1. perovskite YCrO3, under biaxial strain of -2% in the (100) plane: MACE-MPA-0+D3(BJ) (machine-learned potential) (remark: not the ground state) V/N 11.0 A^3/atom
2. Fe2PBr (P4mm), no spin: LDA density of states within about 0.4 eV of the Fermi energy 0.891 states/eV per atom
3. Sn2ZrTiO6 (Amm2), -1.5% biaxial strain in the (001) plane: r²SCAN lattice parameter a 7.721 Å, unit-cell edge length b 5.728 Å, c 6.142 Å, crystal density 5.776 g/cm³, mean nearest-neighbour distance 1.958 Å, minimum first-shell distance around Sn 2.170 Å
4. Pb2SnNbO6 (P4/mmm): MACE-MPA-0 (machine-learned potential) formation energy -1.78 eV per atom
5. monoclinic ZrWAl6 (#12), under biaxial strain of -1% in the (001) plane: GGA-PBEsol V/N 15.7 A^3/atom
6. CrVO3 (R32), +2% biaxial strain in the (0001) plane: WC maximum local spin moment 2.251 Bohr magnetons
7. TaWMoS6, 2D form, isotropic in-plane strain of -1.2%: r²SCAN (remark: without LO-TO splitting) highest-frequency Γ mode without LO–TO splitting 431 1/cm
8. orthorhombic Sn3Ge5 (#25): GGA-PBEsol formation energy 0.05 eV per atom
9. orthorhombic Ni2CuSn (#38): LDA (remark: doubtful: it includes the strain energy of another functional's geometry) formation energy -0.13 eV per atom
10. rhombohedral Ge3Hf3N8 (#146): GGA-PBE hole conductivity effective mass (directional harmonic mean) 1.339 m_0
11. trigonal Sn3S5Se (#156), P = 0.5 GPa: r2SCAN+rVV10 calculated VBM–CBM gap 1.13 eV
12. tetragonal CsLiZnF4 (#123), P = 2 GPa: GGA-PBE calculated VBM–CBM gap 4.00 eV
13. 1T-TiSe2, under biaxial strain of -1.6% in the (0001) plane: PBE+D3(BJ) V/N 20.0 A^3/atom; vs measured: unstrained TiSe2 (P-3m1): volume = 21.80 Å³/atom (diffraction)
14. monoclinic ZrO2 (#14), under biaxial strain of +0.75% in the (001) plane: GGA-PBE (remark: doubtful) hole conductivity effective mass (directional harmonic mean) 2.457 m_0
15. rhombohedral InAlN2 (#166): GGA-PBEsol lattice parameter a 3.076 Å, c 15.27 Å, crystal density 6.762 g/cm³, mean nearest-neighbour distance 2.139 Å
16. monoclinic FeNi2ZnAl2 (#6), uniaxial strain ∥ [001]: +2%: GGA-PBE lattice parameter a 6.403 Å, unit-cell edge length b 2.891 Å, c 8.257 Å, crystal density 6.686 g/cm³, mean nearest-neighbour distance 2.475 Å, minimum first-shell distance around Al 2.435 Å